Calculated properties

## CaWO4 (I41/a)
GGA-PBEsol results
G_VRH: 28.71 GPa
Hill Young's modulus E_H: 77.07 GPa
stiffness matrix element C11: 142.8 GPa
stiffness matrix element C12: 70.66 GPa
stiffness matrix element C13: 45.88 GPa
experimental value: shear modulus 37 GPa, Young's modulus 96 GPa, C11 143 GPa (single crystal, 293 K), C12 61 GPa (scheelite, single crystal, 298 K), C13 58.9 GPa (4.2 K, ultrasound velocities)

## In3PAsSb (No. 44)
PET-OMAD-S (machine-learned potential) results
G_VRH: 22.65 GPa
Hill Young's modulus E_H: 59.35 GPa
polycrystalline Poisson's ratio ν (Hill average): 0.310
empirical Vickers hardness estimate: 3.420 GPa
polycrystalline longitudinal sound velocity: 3.898 km/s
isotropic aggregate V_S: 2.045 km/s

## KSnBi (P63mc)
PET-OMAD-S (machine-learned potential) results
G_VRH: 11.04 GPa
Hill Young's modulus E_H: 27.90 GPa
stiffness matrix element C11: 36.09 GPa
stiffness matrix element C12: 15.20 GPa
stiffness matrix element C13: 11.85 GPa
stiffness matrix element C33: 28.83 GPa

## ordered AlP0.5Sb0.5 (No. 156)
PET-OMAD-S (machine-learned potential) results
G_VRH: 29.76 GPa
Hill Young's modulus E_H: 77.01 GPa
stiffness matrix element C11: 102.1 GPa
stiffness matrix element C12: 45.27 GPa
stiffness matrix element C13: 35.43 GPa
stiffness matrix element C33: 124.5 GPa

## B1 calcium monotelluride
GGA-PBEsol results
G_VRH: 25.62 GPa
Hill Young's modulus E_H: 63.53 GPa
stiffness matrix element C11: 94.58 GPa
stiffness matrix element C12: 13.74 GPa
stiffness matrix element C44: 18.72 GPa

## MgPt (P-6m2)
PET-OMAD-S (machine-learned potential) results
G_VRH: 26.49 GPa
Hill Young's modulus E_H: 74.02 GPa
stiffness matrix element C11: 128.4 GPa
stiffness matrix element C12: 102.3 GPa
stiffness matrix element C13: 115.0 GPa
stiffness matrix element C33: 201.8 GPa

## Ti2RuAl (No. 225)
PET-OMat-S (machine-learned potential) results
G_VRH: 29.61 GPa
Hill Young's modulus E_H: 83.18 GPa
stiffness matrix element C11: 205.9 GPa
stiffness matrix element C12: 90.06 GPa
stiffness matrix element C13: 138.3 GPa
stiffness matrix element C33: 158.7 GPa

## HfTaCu2 (P-6m2)
PET-OMAD-S (machine-learned potential) results
G_VRH: 21.01 GPa
Hill Young's modulus E_H: 59.97 GPa
stiffness matrix element C11: 152.2 GPa
stiffness matrix element C12: 141.2 GPa
stiffness matrix element C13: 100.5 GPa
stiffness matrix element C33: 248.4 GPa

## B2 rhodium aluminide
PET-OMAD-S (machine-learned potential) results
G_VRH: 99.11 GPa
Hill Young's modulus E_H: 253.3 GPa
stiffness matrix element C11: 299.4 GPa
stiffness matrix element C12: 135.8 GPa
stiffness matrix element C44: 112.7 GPa
polycrystalline Poisson's ratio ν (Hill average): 0.278

## CdMgSSe (P3m1)
GGA-PBEsol results
G_VRH: 15.70 GPa
Hill Young's modulus E_H: 42.96 GPa
stiffness matrix element C11: 76.91 GPa
stiffness matrix element C12: 46.31 GPa
stiffness matrix element C13: 39.79 GPa

## InGa3Sb4 (P-4m2)
LDA results
G_VRH: 27.97 GPa
Hill Young's modulus E_H: 71.33 GPa
stiffness matrix element C11: 93.51 GPa
stiffness matrix element C12: 25.51 GPa
stiffness matrix element C13: 39.63 GPa
stiffness matrix element C33: 79.35 GPa

## HfVNbN3 (No. 107)
PET-MAD-S 1.6 (machine-learned potential) results
G_VRH: 118.6 GPa
Hill Young's modulus E_H: 307.7 GPa
stiffness matrix element C11: 440.4 GPa
stiffness matrix element C12: 248.8 GPa
stiffness matrix element C13: 120.4 GPa
stiffness matrix element C33: 434.6 GPa

## rock-salt strontium monoxide
LDA results
G_VRH: 64.17 GPa
Hill Young's modulus E_H: 159.9 GPa
stiffness matrix element C11: 209.9 GPa
stiffness matrix element C12: 52.25 GPa
stiffness matrix element C44: 55.90 GPa
polycrystalline Poisson's ratio ν (Hill average): 0.246
experimental value: shear modulus 59 GPa (rocksalt), Young's modulus 142.3 GPa (300 K, Hill average of single-crystal elastic constants), C11 173 GPa (NaCl type, single crystal, 298 K, adiabatic), C12 43.5 GPa (cubic, single crystal, 300 K), C44 59 GPa (rock salt, single crystal), Poisson's ratio 0.212 (300 K, Hill average of single-crystal elastic constants)

## potassium fluoride (No. 225), external pressure of 5 GPa
GGA-PBEsol results
G_VRH: 21.43 GPa
Hill Young's modulus E_H: 57.21 GPa
stiffness matrix element C11: 127.3 GPa
stiffness matrix element C12: 22.83 GPa
stiffness matrix element C44: 10.62 GPa
experimental value: KF (Fm-3m) at ambient pressure: shear modulus 16.4 GPa (single crystal, Voigt-Reuss-Hill average of single-crystal constants), Young's modulus 41 GPa, C44 12.5 GPa (single crystal, 300 K); KF (NaCl type, Fm-3m) at ambient pressure: C11 65.6 GPa (single crystal, 298 K); KF (cubic, Fm-3m) at ambient pressure: C12 15.2 GPa (single crystal, 295 K)

## sodium yttrium sulfide (No. 166)
PET-OMAD-S (machine-learned potential) results
G_VRH: 32.07 GPa
Hill Young's modulus E_H: 78.49 GPa
stiffness matrix element C11: 104.1 GPa
stiffness matrix element C12: 28.12 GPa
stiffness matrix element C13: 23.86 GPa
stiffness matrix element C33: 73.12 GPa

## TiVGe2 (P4/mmm)
MACE-MPA-0 (machine-learned potential) results
G_VRH: 47.23 GPa
Hill Young's modulus E_H: 126.1 GPa
stiffness matrix element C11: 190.2 GPa
stiffness matrix element C12: 157.2 GPa
stiffness matrix element C13: 37.87 GPa
stiffness matrix element C33: 301.7 GPa